## HfVAsP (Imm2)
vdW-DF-cx results
density of states within about 0.2 eV of the Fermi level: 0.778 states/eV per atom
mean Fermi velocity: 1.965 10⁵ m/s
spin polarisation near the Fermi level: -14.01 %
largest spin moment on one atom: 0.367 μB

## Pt2CuIn (P4/mmm)
MACE-MPA-0 (machine-learned potential) results
volume: 16 Å³/atom

## WC-type molybdenum monocarbide, at 10 gigapascals
PBE results
density: 8.846 g/cm³
mean distance to the nearest neighbour: 2.179 Å
shortest distance from Mo to another atom: 2.179 Å
lab value: MoC (WC type, P-6m2) at ambient pressure: density = 8.774 g/cm³ (298 K, theoretical, from lattice constants)

## Al3P2As (I-4m2)
GFN1-xTB (tight binding) results
elastic constant C44: 45.47 GPa
Poisson's ratio (Hill average): 0.284
Vickers hardness (empirical estimate): 5.256 GPa
longitudinal speed of sound in a polycrystal: 6.414 km/s
transverse speed of sound in a polycrystal: 3.521 km/s
elastic Debye temperature: 420.4 K

## Cu3Se2 (P4mm)
PBE results
remark: doubtful: it includes the strain energy of another functional's geometry
formation energy: -0.1 eV/atom
lab value: Cu3Se2 (P-421m): formation enthalpy = -96.8 kJ/mol, or -0.20065 eV/atom (298 K)

## B1 chromium nitride
PBEsol results
remark: not the ground state
bulk modulus: 223 GPa
lab value: bulk modulus = 257 GPa (powder, 300 K, synchrotron X-ray diffraction in a large-volume press)

## ordered Si0.5Ge0.5 (Imm2)
optB86b-vdW results
calculated smallest direct gap: 1.116 eV

## iridium disulfide (P4_2/mnm)
PBE results
density of states within about 0.2 eV of the Fermi level: 0.984 states/eV per atom
Drude plasma energy (mean over directions): 3.709 eV
Drude plasma energy (in the basal plane): 3.729 eV
Drude plasma energy (along c): 3.667 eV
resistivity times mean free path, ρλ (mean over directions): 10.86 10⁻¹⁶ Ω m²
resistivity times mean free path, ρλ (in the basal plane): 11.40 10⁻¹⁶ Ω m²

## TaWC2 (P4/mmm)
r2SCAN results
lowest optical phonon at the zone centre (negative if imaginary): 111.4 cm⁻¹

## MoRu3 (P6_3/mmc), +1.5% equibiaxial strain in (0001)
r2SCAN results
lattice constant a: 5.542 Å
lattice constant c: 4.288 Å
density: 11.62 g/cm³
mean distance to the nearest neighbour: 2.673 Å
shortest distance from Ru to its first shell of neighbours: 2.673 Å
longest distance from Ru to its first shell of neighbours: 2.775 Å

## ordered Hf0.5Zr0.5GeO4 (I-4)
SevenNet-0+D3(BJ) (machine-learned potential) results
lowest optical phonon at the zone centre (negative if imaginary): 131.4 cm⁻¹

## Sc5Al2N7 (R-3m), uniaxial strain ∥ [11-20]: +1.5%
PET-OMAD-S+D3(BJ) (machine-learned potential) results
volume: 10 Å³/atom

## Cu5Pt3Ni2 (P2/m)
EAM (force field) results
remark: doubtful: it relaxed to a cell whose proportions differ from the given one's by over 8%; without LO-TO splitting
highest zone-center phonon frequency: 277 cm-1

## GaAlS3 (R32)
LDA results
mean electron effective mass: 0.44 m_e

## TiVS2Te2 (P3m1)
LDA results
density of states within about 0.2 eV of the Fermi level: 0.682 states/eV per atom
spin polarisation near the Fermi level: -15.75 %
largest spin moment on one atom: 0.246 μB

## RuNbO4 (Cmmm), uniaxial strain ∥ [100]: +0.8%
PBE results
density of states within about 0.2 eV of the Fermi level: 0.536 states/eV per atom
spin polarisation near the Fermi level: -42.77 %
largest spin moment on one atom: 0.635 μB
energy relative to the unstrained cell: 0.762 meV/atom
uniaxial stress, positive in tension: 2.835 GPa

## GaBAsSb (P3m1)
r2SCAN results
volume: 21 Å³/atom

## ZrNbTi2Si4 (Pmmm), at 2.5 gigapascals
vdW-DF-cx results
density of states within about 0.2 eV of the Fermi level: 0.559 states/eV per atom

## RuAs4 (P2_1/c), -1% equibiaxial strain in (100)
LAK results
calculated smallest direct gap: 0.619 eV

## ReWS2Se2 (P3m1), at 1.5 gigapascals
rVV10 results
density of states within about 0.2 eV of the Fermi level: 0.453 states/eV per atom

## nickel monoaluminide (C2/m), +2% equibiaxial strain in (010)
SCAN results
remark: doubtful: the average over energy may be far from the value at the Fermi level itself, and can even change the other way
density of states within about 0.2 eV of the Fermi level: 0.499 states/eV per atom

## silica (Ima2)
PBE results
lattice constant a: 9.903 Å
lattice constant b: 8.642 Å
lattice constant c: 5.162 Å
density: 1.807 g/cm³
mean distance to the nearest neighbour: 1.622 Å
shortest distance from Si to another atom: 1.616 Å
lab value: SiO2 (hexagonal): density = 2650 kg/m³, or 2.65 g/cm³ (298 K)

## NiPt (P3m1), spin-paired calculation
revPBE results
volume: 14 Å³/atom

## LaZn (Pm-3m), on the lattice of YZn
CHGNet 0.3.0 (machine-learned potential) results
remark: without LO-TO splitting
highest zone-center phonon frequency: 119 cm-1